Simulation summary

r²SCAN gives PdSbTe (space group P2_13) a bulk elastic modulus of 85 GPa.
r²SCAN predicts that CCTO (calcium copper titanium oxide) has a bulk elastic modulus of 228 GPa. Measurements on it find a bulk modulus of 212 GPa (powder, energy-dispersive X-ray diffraction to 46 GPa at room temperature).
r2SCAN+rVV10 predicts that Cs3Zn2InBi3 (space group Pmmn) has a bulk elastic modulus of 20 GPa.
r²SCAN gives Re2BC (space group P-6m2) a bulk elastic modulus of 402 GPa.
r2SCAN+rVV10 predicts that Li2PaI6 (space group P-31c) has a bulk elastic modulus of 18 GPa.
r²SCAN predicts that Hf5Hg3N3 (space group P63mc) has a bulk elastic modulus of 160 GPa.
r²SCAN gives SrPbAl4O14B4 (space group P-1) a bulk elastic modulus of 55 GPa.
r²SCAN gives Ba2TeO5 (space group Pnma) a bulk elastic modulus of 90 GPa.
GGA-PBEsol gives Be3Fe2Ta (space group P6/mmm) a bulk elastic modulus of 205 GPa.
r²SCAN predicts that Ta3TiSi2 (space group F222) has a bulk elastic modulus of 208 GPa.
r²SCAN gives Ba3PtZrSe2S4 (space group Cc) a bulk elastic modulus of 44 GPa.
r2SCAN+rVV10 predicts that BiSnZnSb (space group R3m) has a bulk elastic modulus of 45 GPa.
DFT-LDA gives PbYGe2 (space group Cmcm) a bulk elastic modulus of 71 GPa.
r²SCAN predicts that B33 TiNi (space group Cmcm) has a bulk elastic modulus of 168 GPa. Experiment gives TiNi (B2, Pm-3m) a bulk modulus of 140 GPa.
r²SCAN predicts that AlAu2ThSi (space group P4/nmm) has a bulk elastic modulus of 131 GPa.
r2SCAN+rVV10 predicts that Hg2OCl (space group P-1) has a bulk elastic modulus of 32 GPa.
r²SCAN gives VLi2KSi4O12 (space group C2) a bulk elastic modulus of 72 GPa.
r2SCAN+U predicts that V7ZnO17 (space group P-1) has a bulk elastic modulus of 48 GPa.
r²SCAN gives K2GeAs2 (space group Ibam) a bulk elastic modulus of 23 GPa.
r²SCAN predicts that La17GdO24Cl6 (space group P1) has a bulk elastic modulus of 70 GPa.
r²SCAN predicts that TaHf9TlO21 (space group P-1) has a bulk elastic modulus of 127 GPa.
r²SCAN gives HfNb3C3 (space group Pm-3m) a bulk elastic modulus of 260 GPa.
r2SCAN+rVV10 predicts that Sn5TiO12 (space group P2/c) has a bulk elastic modulus of 208 GPa.
r²SCAN gives TaPaGa2Ca4O12 (space group P-1) a bulk elastic modulus of 164 GPa.